First-principles data

| crystal | space group | case | functional | result | measured |
|---|---|---|---|---|---|
| GeF4 | I-43m | at 1 gigapascals | r²SCAN+rVV10 | volume per atom 13.5 Å³ per atom | GeF4 (I-43m) at ambient pressure: volume = 16.50 Å³/atom (diffraction) |
| MgHg3SSe2Te | Cm | biaxially strained by +1.2% in the (100) plane | mBJ | calculated E_g^dir 0.874 eV | - |
| CdCrF6 | R-3 | - | PBEsol | magnetization M 0.25 Bohr magnetons per atom | - |
| KNaMg2Bi2 | P4mm | - | PBEsol | c33 31.22 GPa; c44 8.10 GPa; ν_H 0.275; isotropic aggregate V_P 2.858 km/s; v_t (polycrystal) 1.592 km/s; Debye temperature from elastic constants 168.1 K | - |
| Ir2RhAl3 | Cmmm | biaxially strained by +1% in the (001) plane | PBEsol | volume per atom 13.4 Å³ per atom | - |
| Ga2AlSb3 | P3m1 | - | DSH | calculated band gap E_g 0.91 eV | - |
| Rb4ZnAs2 | R-3m | - | PET-MAD-S 1.6 (machine-learned potential) | formation energy -0.58 eV/atom | - |
| Ga4AsBi3 | R3m | - | PBEsol | lowest Γ-point phonon frequency excluding acoustic modes (imaginary reported as negative) 26.09 1/cm | - |